Ag4PdNiSn2 in #115 (shear strain of +4.5% between the [001] and [110] directions) was studied in PBE (remark: doubtful), where its density of states at the Fermi energy equals 0.457 states/eV per atom.
Within PBEsol, Ti3SeS2 in #8 (+1.6% strain along [100], no Poisson relaxation) is found to have a strain energy per atom of 3.896 meV per atom and a σ (uniaxial, tension positive) of 5.073 GPa.
Within PET-MAD-S 1.6 (machine-learned potential), TaSi4CGe4 in #160 (remark: without LO-TO splitting) is found to have a highest optical phonon frequency at Γ of 734 cm-1.
Within r2SCAN+D3(BJ), CuS (copper(II) sulphide) in #186 is found to have a DOS near EF (about ±0.2 eV) of 0.734 states/eV per atom, a Fermi-surface average of vF of 4.544 10⁵ m/s and a ΔE (vs. P63/mmc phase) of 37.38 meV per atom.
Within LDA, Ni (nickel) is found to have a magnetic moment of 0.57 μB per atom. Experiment gives it a saturation moment per atom of 0.616 μB (near 0 K).
Re3B in #63 (at 10 GPa) was studied in r2SCAN, where its cell volume per atom equals 12.1 Å3/atom. When Re3B (Cmcm) at ambient pressure is measured, the volume is 12.21 Å³/atom (diffraction).
Within vdW-DF-cx, ordered In0.25Ga0.75Se0.75S0.25 in #156 (ε_biax = -1% in the (0001) plane) is found to have a hole eff. mass (directional harmonic avg.) of 0.224 m0, a strain energy per atom of 1.669 meV per atom and an average in-plane stress (tensile positive) of -1.026 GPa.
Within CHGNet 0.3.0 (machine-learned potential), a sheet of SnGeSe2 (+3.2% uniaxial strain in its plane, at right angles to a shortest lattice vector, other dimensions held) (remark: without LO-TO splitting) is found to have a highest optical phonon frequency at Γ of 178 cm-1.
Sr3YVO6 in #15 was studied in PBE+U, where its magnetic moment equals 0.18 μB per atom.
Within PBE+D3(BJ), Mg2AsI in #160 is found to have a cell volume per atom of 30.7 Å3/atom.
GaScN2 in P-3m1 was studied in optB86b-vdW (remark: doubtful: it includes the strain energy of another functional's geometry), where its E_form equals -1.15 eV atom⁻¹.
Within r2SCAN, LuYNi4Si4 in C2/m is found to have a DOS near EF (about ±0.2 eV) of 0.570 states/eV per atom.
olivine ferric orthophosphate was studied in rSCAN (remark: not the ground state; doubtful: it includes the strain energy of another functional's geometry), where its E_form equals -2.13 eV atom⁻¹. When it is measured, the formation enthalpy is -299.6 kcal/mol (heterosite).
Within r2SCAN, SnHfSi2O8 in #8 is found to have a cell volume per atom of 10.1 Å3/atom.
Within PET-MAD-S 1.6 (machine-learned potential), CuBiF4 in #166 is found to have an E_form of -1.97 eV atom⁻¹.
ordered Sn0.375Si0.125Ge0.5 in #156 was studied in PBEsol, where its cell length a equals 4.212 angstrom, its c-axis lattice parameter equals 13.85 angstrom, its density equals 5.265 g/cm³, its mean NN distance equals 2.522 angstrom, its shortest Sn nearest-neighbour distance equals 2.606 angstrom and its longest Sn–X distance (X = first-shell neighbor) equals 2.830 angstrom.
Within SevenNet-0 (machine-learned potential), TiMoCr2C2 in P4mm is found to have a C44 of 36.68 GPa.
ScTaO4 (scandium orthotantalate) in #115 (at the lattice parameters of YTaO4) was studied in r2SCAN (remark: doubtful), where its me* equals 0.73 m0.
Within r2SCAN, WGe2 (tungsten digermanide) in #139 (at the lattice parameters of WSi2) is found to have a DOS near EF (about ±0.2 eV) of 0.137 states/eV per atom.
brownmillerite Sr2In2O5 (+1.6% strain along [100], no Poisson relaxation) was studied in PBE, where its strain energy per atom equals 1.814 meV per atom and its σ (uniaxial, tension positive) equals 2.191 GPa.
Within GW (G0W0 from PBE), ScYAl2O6 in #164 (ε_biax = -3% in the (0001) plane) is found to have a theoretical Eg of 5.98 eV.
SnGe2N4 in #74 was studied in HSE06@PBE, where its theoretical min. direct gap equals 1.865 eV.
Within SCAN, ZnGePAs in #160 is found to have a theoretical Eg of 0.00 eV.
Within r2SCAN, ReSSe in P-3m1 is found to have a DOS near EF (about ±0.2 eV) of 0.641 states/eV per atom.
Within PBEsol, CdCuGa4O8 in #216 is found to have a theoretical Eg of 0.00 eV.
ordered W0.5Mo0.5O3 in #123 was studied in PBEsol, where its DOS near EF (about ±0.2 eV) equals 0.087 states/eV per atom, its shear modulus (VRH average) equals 124.4 GPa, its aggregate Young's modulus Y (VRH) equals 317.4 GPa, its C11 equals 615.2 GPa, its C12 equals 47.01 GPa and its C13 equals 47.11 GPa.
Within PBEsol, Pd4In in #187 is found to have a density of 11.34 g/cm³, a mean NN distance of 2.712 angstrom, a cell length a of 2.921 angstrom, a c-axis lattice parameter of 21.42 angstrom and an average distance from the Pd site to its 12 nearest neighbors of 2.820 angstrom.
Within PBEsol, Ge2Bi2SeSTe3 in #8 (at 8 GPa) is found to have a longest Ge–X distance (X = first-shell neighbor) of 2.960 angstrom and a volume change of -14.12 %.
Within PBEsol, In2Sb2AlP5 in #8 is found to have a cell volume per atom of 24.6 Å3/atom.
ordered Sn1.5Ge0.5C in #156 was studied in PBEsol, where its DOS near EF (about ±0.4 eV) equals 0.194 states/eV per atom.
Within PBE, ordered In0.2Ga0.6Al0.2Sb in #160 (ε_biax = +1% in the (0001) plane) is found to have an out-of-plane strain normal to (0001) of -0.461 %.
W2MoGeSi5 in I4mm was studied in PET-MAD-S 1.6 (machine-learned potential), where its C44 equals 180.5 GPa, its νH equals 0.162, its polycrystalline longitudinal elastic wave velocity vl equals 6.739 km/s, its shear sound speed (polycrystalline) equals 4.279 km/s and its θD^el equals 587.0 K.